AgPdLu2 in No. 123, cell parameters taken from Sc2PdAg by DFT-HSE06 => lowest Γ-point phonon frequency excluding acoustic modes (imaginary reported as negative) 82.83 cm-1
MgB2C2 in No. 58, at 5 GPa by DFT-PBEsol => lowest Γ-point phonon frequency excluding acoustic modes (imaginary reported as negative) 154.1 cm-1, lattice thermal conductivity at 300 K, averaged over x, y and z 52.88 W m⁻¹ K⁻¹, Tr(κL)/3 at 300 K with zero isotopic mass variance 59.63 W m⁻¹ K⁻¹
MgAu2F8 in C2/m by optB88-vdW => lowest Γ-point phonon frequency excluding acoustic modes (imaginary reported as negative) 33.97 cm-1
ordered Ba0.5Sr0.5AuGaSn2 in No. 38 by DFT-PBEsol => lowest Γ-point phonon frequency excluding acoustic modes (imaginary reported as negative) 46.63 cm-1
wurtzite InN in P63mc, +1.5% shear strain between [1-100] and [0001] by DFT-r2SCAN => lowest Γ-point phonon frequency excluding acoustic modes (imaginary reported as negative) 87.00 cm-1
fluorite-type SrCl2 in Fm-3m, +1.2% biaxial strain in the (111) plane by DFT-r2SCAN => lowest Γ-point phonon frequency excluding acoustic modes (imaginary reported as negative) 132.9 cm-1, lattice thermal conductivity at 300 K, averaged over x, y and z 2.503 W m⁻¹ K⁻¹, lattice thermal conductivity perpendicular to the c axis at 300 K 2.401 W m⁻¹ K⁻¹, c-axis component of the lattice thermal conductivity tensor at 300 K 2.708 W m⁻¹ K⁻¹, Tr(κL)/3 at 300 K with zero isotopic mass variance 2.519 W m⁻¹ K⁻¹ [measured: unstrained SrCl2 (Fm-3m): thermal conductivity 2.11 W/(m K) (ceramic, 300 K, hot-pressed, impure, corrected for 3 vol% TiO2 opacifier), thermal conductivity 2.2074 W/(m K) (ceramic, 299.01 K, 99% dense, hot pressed with 3 vol% TiO2, corrected for radiation and TiO2, radial heat flow), thermal conductivity 2.3 W/(m K) (300 K)]
TiRh3 in Pm-3m by PET-OMAD-S (machine-learned potential) => lowest Γ-point phonon frequency excluding acoustic modes (imaginary reported as negative) 168.8 cm-1
Rh6SnSb in Fm-3m by PET-OMat-S (machine-learned potential) => lowest Γ-point phonon frequency excluding acoustic modes (imaginary reported as negative) 57.36 cm-1
AcHgO6I in P312, +2% biaxial strain in the (10-10) plane by DFT-PBEsol => lowest Γ-point phonon frequency excluding acoustic modes (imaginary reported as negative) 15.37 cm-1, mean electronic dielectric constant ε∞ 4.245, long-wavelength index of refraction (isotropic average) 2.060
Na2InGaSe4 in I-42m by PET-MAD-S 1.6 (machine-learned potential) => lowest Γ-point phonon frequency excluding acoustic modes (imaginary reported as negative) 53.08 cm-1
Al2SbBi in No. 122 by DFT-r2SCAN => lowest Γ-point phonon frequency excluding acoustic modes (imaginary reported as negative) 54.60 cm-1
Al5MoSc2 in No. 107 by DFT-PBEsol => lowest Γ-point phonon frequency excluding acoustic modes (imaginary reported as negative) 68.98 cm-1
MoScN3 in No. 26 by DFT-r2SCAN => lowest Γ-point phonon frequency excluding acoustic modes (imaginary reported as negative) 98.71 cm-1
scheelite-type hafnium orthosilicate by DFT-PBEsol => lowest Γ-point phonon frequency excluding acoustic modes (imaginary reported as negative) 148.6 cm-1, lattice thermal conductivity at 300 K, averaged over x, y and z 14.67 W m⁻¹ K⁻¹, lattice thermal conductivity perpendicular to the c axis at 300 K 16.40 W m⁻¹ K⁻¹, c-axis component of the lattice thermal conductivity tensor at 300 K 11.22 W m⁻¹ K⁻¹, Tr(κL)/3 at 300 K with zero isotopic mass variance 14.75 W m⁻¹ K⁻¹ [measured: HfSiO4 (I41/amd): thermal conductivity 11 W/(m K) (polycrystal, 295 K), thermal conductivity 13.3 W/(m K) (polycrystal, 97.6% dense, 303 K, laser flash and hot disk)]
ordered Cs0.5Rb0.5Te in No. 26, +2% (001) biaxial strain by DFT-r2SCAN => lowest Γ-point phonon frequency excluding acoustic modes (imaginary reported as negative) 25.57 cm-1
MoSi2-type Au2Al in No. 139 by DFT-HSE06 => lowest Γ-point phonon frequency excluding acoustic modes (imaginary reported as negative) 85.52 cm-1